DFT results

Na2O (Fm-3m), -3% uniaxial strain along [001]
functional: optB88-vdW
volume: 14 Å^3/atom
experimental value: unstrained Na2O (Fm-3m): volume 14.25 Å³/atom (diffraction)

rock-salt ClLi
functional: MACE-MPA-0 (machine-learned potential)
volume: 17 Å^3/atom
experimental value: volume 17.00 Å³/atom (diffraction)

stishovite (SiO2) (P42/mnm), at 16 GPa
functional: non-SCC DFTB (tight binding)
volume: 7 Å^3/atom
experimental value: SiO2 (P42/mnm) at ambient pressure: volume 7.77 Å³/atom (diffraction)

B32 InNa, +1.2% biaxial strain in the (001) plane
functional: PBEsol
volume: 25 Å^3/atom
experimental value: unstrained InNa (Fd-3m): volume 24.63 Å³/atom (diffraction)

rhombohedral CNNaS (R3m, rhombohedral)
functional: PET-MAD-S 1.6 (machine-learned potential)
volume: 20 Å^3/atom
experimental value: CNNaS (Pnma): volume 19.36 Å³/atom (diffraction)

vacancy-ordered double perovskite Cl6Cs2Sn (Fm-3m, cubic), +0.5% biaxial strain in the (001) plane
functional: SevenNet-0 (machine-learned potential)
volume: 35 Å^3/atom
experimental value: unstrained Cl6Cs2Sn (Fm-3m): volume 30.77 Å³/atom (diffraction)

fcc Ir (Fm-3m)
functional: vdW-DF2
volume: 16 Å^3/atom
experimental value: volume 14.15 Å³/atom (diffraction)

cubic perovskite CaCsF3 (Pm-3m, cubic), at 6 GPa
functional: PET-OMat-S (machine-learned potential)
volume: 17 Å^3/atom

KYSe2 (R-3m)
functional: PET-OMat-S (machine-learned potential)
volume: 30 Å^3/atom

anatase TiO2 (I41/amd), +1.5% biaxial strain in the (110) plane
functional: Buckingham (force field)
volume: 12 Å^3/atom
experimental value: unstrained TiO2 (I41/amd): volume 11.17 Å³/atom (diffraction)

tetragonal GeHf2 (I4/mcm, tetragonal)
functional: PBEsol
volume: 19 Å^3/atom

AlB2-type B2Sc, +1.6% biaxial strain in the (10-10) plane
functional: PBE
volume: 10 Å^3/atom
experimental value: unstrained B2Sc (P6/mmm): volume 10.08 Å³/atom (diffraction)

tetragonal InN2Sc (P-4m2, tetragonal)
functional: PET-OMAD-S (machine-learned potential)
volume: 15 Å^3/atom

hexagonal AlC2Nb (P-6m2, hexagonal)
functional: PET-OMAD-S (machine-learned potential)
volume: 11 Å^3/atom

rhombohedral CdF6Pd (R-3, rhombohedral)
functional: PBEsol
volume: 14 Å^3/atom
experimental value: volume 13.40 Å³/atom (diffraction)

zinc-blende AsGa
functional: PBE
volume: 24 Å^3/atom
experimental value: volume 22.59 Å³/atom (diffraction)

zinc-blende AlAs, +1.5% uniaxial strain along [110]
functional: GFN1-xTB (tight binding)
volume: 22 Å^3/atom
experimental value: unstrained AlAs (F-43m): volume 22.67 Å³/atom (diffraction)

AgAl3 (I4/mmm)
functional: PBEsol
volume: 16 Å^3/atom

tetragonal C4Ta3Ti (P4/mmm, tetragonal)
functional: PET-OMat-S (machine-learned potential)
volume: 11 Å^3/atom

tetragonal NRuZr (P4/nmm, tetragonal)
functional: SevenNet-l3i5 (machine-learned potential)
volume: 14 Å^3/atom

tetragonal Br4K2Pt (P4/mmm, tetragonal)
functional: PBEsol
volume: 33 Å^3/atom

rock-salt SeY (Fm-3m, cubic)
functional: PBE
volume: 24 Å^3/atom
experimental value: volume 23.76 Å³/atom (diffraction)

tetragonal MoTa (P4/mmm, tetragonal), 3 + 3 superlattice
functional: EAM (force field)
volume: 17 Å^3/atom

cubic F6K2Si (Fm-3m, cubic)
functional: PBEsol
volume: 15 Å^3/atom
experimental value: volume 14.99 Å³/atom (diffraction)